Computed values

When Ta2As3P in Cm (-1% uniaxial strain along [001]) is calculated with WC, the theoretical band gap is 0.00 eV.
When an atomically thin sheet of Li₄OI₂ (+0.75% biaxial strain in its plane) is calculated with LDA, the ionization energy is 6.37 eV.
When SnGeSiS₆ in No. 9 is calculated with r²SCAN, the mean distance from the S site to its first shell of neighbours is 2.179 Å.
We ran vdW-DF-C09 on CaCuAlSb2 in P3m1 (+1.5% biaxial strain in the (0001) plane) and found that its density of states within about 0.2 eV of the Fermi level is 0.078 states/eV per atom, its energy relative to the unstrained cell is 4.073 meV/atom and its mean in-plane stress, positive in tension is 1.684 GPa.
We ran PBEsol on La3Ir8Ag in R3m (+1.5% biaxial strain in the (0001) plane) and found that its lattice constant a is 5.439 Å, its lattice constant c is 26.06 Å, its density is 15.39 g/cm³, its mean distance to the nearest neighbour is 2.777 Å, its shortest distance from La to its first shell of neighbours is 3.087 Å and its longest distance from La to its first shell of neighbours is 3.670 Å.
We ran GW (G₀W₀@PBE) on AlGa₂As₃ in No. 156 (+2% uniaxial strain along [11-20], other dimensions held) and found that its theoretical smallest direct gap is 0.941 eV.
When W2Fe4ZnSn in R-3m (spins ferromagnetic) is calculated with PBE, the formation energy is 0.14 eV per atom.
When Al₂In₂SbAs₃ in No. 6 is calculated with LDA (remark: without LO-TO splitting), the highest zone-center phonon is 356 cm⁻¹.
When Hg₂Cd₃S₃Se₂ in No. 160 (-1.5% biaxial strain in the (0001) plane, other dimensions held) is calculated with PET-MAD-S 1.6+D3(BJ) (machine-learned potential) (remark: without LO-TO splitting), the highest zone-center phonon is 300 cm⁻¹.
We ran PBE on Ga₅InN₆ in No. 8 (-1% biaxial strain in the (001) plane) and found that its volume is 12.3 Å³ per atom.
When AgLi₃ in No. 225 (+1.6% biaxial strain in the (001) plane) is calculated with MACE-MPA-0 (machine-learned potential), the energy relative to the unstrained cell is 0.190 meV/atom and the mean in-plane stress, positive in tension is 0.137 GPa.
We ran vdW-DF2 on MnAuSb in No. 129 (remark: doubtful: it includes the strain energy of another functional's geometry) and found that its formation energy is 0.32 eV per atom.
When Ba₂CaWO₆ (barium calcium tungstate) in No. 87 (-4.5% biaxial strain in the (110) plane, other dimensions held) is calculated with r²SCAN (remark: doubtful), the hole mass (harmonic mean over directions) is 2.829 m_e.
When NiGa2O4 in R3m (+1.5% uniaxial strain along [0001]) is calculated with PET-OMat-S (machine-learned potential), the volume is 10.7 Å³ per atom.
When AlGa₃P₃Sb in No. 156 (-3% biaxial strain in the (10-10) plane) is calculated with GFN1-xTB (tight binding), the volume is 22.5 Å³ per atom.
We ran r²SCAN+D3(BJ) on WSeTe in No. 186 and found that its volume is 22.8 Å³ per atom.
When AlCuCs₂I₆ in No. 225 is calculated with PBE, the lattice constant a is 11.52 Å, the density is 4.855 g/cm³ and the mean distance to the nearest neighbour is 3.095 Å.
We ran PET-OMat-S (machine-learned potential) on Sn (tin) in No. 194 (remark: without LO-TO splitting) and found that its highest zone-center phonon is 179 cm⁻¹. As measured, Sn (beta-Sn, body-centred tetragonal, I41/amd) has a highest zone-centre phonon of 125.1 cm⁻¹ (300 K, Raman scattering).
We ran r²SCAN on MoW₂O₉ in No. 164 (+1.5% uniaxial strain along [0001]) and found that its theoretical band gap is 0.61 eV.
We ran PBE on In₃Co₂₀B₆ in No. 225 and found that its largest spin moment on one atom is 1.220 μB.
We ran rVV10 on BiTeCl (bismuth tellurochloride) in No. 186 (+1.5% uniaxial strain along [0001], other dimensions held) and found that its electron effective mass is 0.19 electron masses. When BiTeCl (P63mc) is measured, the electron mass is 0.2 m_e (doped, in the basal plane, Shubnikov-de Haas oscillations).
We ran GFN1-xTB (tight binding) on CaF2-type cobalt disilicide (-3% uniaxial strain along [111], other dimensions held) and found that its lowest optical phonon at the zone centre (negative if imaginary) is 337.6 cm⁻¹.
When SnTiPb₂O₆ in No. 99 is calculated with PBEsol (remark: doubtful), the electron effective mass is 0.77 electron masses.
When Zr₄As₅P₃ in No. 6 is calculated with LDA, the shortest distance from As to its first shell of neighbours is 2.476 Å and the longest distance from As to its first shell of neighbours is 2.968 Å.
We ran rVV10 on Ge₂SbBiTe₅ in No. 156 and found that its volume is 32.4 Å³ per atom.
When SnTiBa₂O₆ in No. 123 (+1.5% uniaxial strain along [100], other dimensions held) is calculated with PBEsol (remark: doubtful), the hole mass (harmonic mean over directions) is 1.098 m_e.
We ran optB88-vdW on MoTiSr₃O₇ in No. 107 and found that its density of states within about 0.4 eV of the Fermi level is 0.235 states/eV per atom.
We ran rev-vdW-DF2 on ZrSiO4 in Cmmm and found that its volume is 10.5 Å³ per atom. Experiment gives ZrSiO4 (I41/amd) a volume of 10.95 Å³/atom (diffraction).
When ZrHfN₂ in No. 123 is calculated with PBEsol, the density of states within about 0.2 eV of the Fermi level is 0.299 states/eV per atom, the mean Fermi velocity is 10.45 10⁵ m/s, the shear modulus (Hill average) is 169.0 GPa, the Young's modulus (Hill average) is 422.2 GPa, the elastic constant C11 is 502.3 GPa and the elastic constant C12 is 238.5 GPa.
We ran HSE06@PBE on In₂S₃ (indium sulfide) in No. 169 and found that its theoretical smallest direct gap is 2.651 eV. Experimentally, In2S3 (β, I41/amd) has a smallest direct gap of 2.03 eV (300 K, optical).
We ran PET-OMAD-S (machine-learned potential) on wurtzite silicon carbide (+2% biaxial strain in the (0001) plane) and found that its energy relative to the unstrained cell is 14.88 meV/atom and its mean in-plane stress, positive in tension is 11.02 GPa.
We ran PBEsol on WTeMo₂O₁₂ in No. 8 (-1.5% biaxial strain in the (001) plane, other dimensions held) and found that its mean in-plane stress, positive in tension is -7.317 GPa.